Computed values

In the lab, Co2N (Pnnm) shows a volume of 9.52 Å³/atom (diffraction).
Task: estimate the r2SCAN+rVV10 result for Co$_2$N (Pnnm, orthorhombic).
Answer: volume per atom 9 Å³/atom

Task: estimate the DFT-PBEsol result for Sr2Ir3Ge (R-3m).
Answer: formation energy from the elements -0.3 eV/atom

Task: estimate the TPSS result for hexagonal ZnSe (+5.4% shear strain between [11-20] and [1-100]).
Answer: E$_{strain}$ 5.364 meV/atom and shear stress τ 1.363 GPa

Q: What does DFT-PBEsol give for In$_2$AlAs$_2$Bi (Cm, monoclinic)?
A: The formation energy from the elements is -0.1 eV/atom.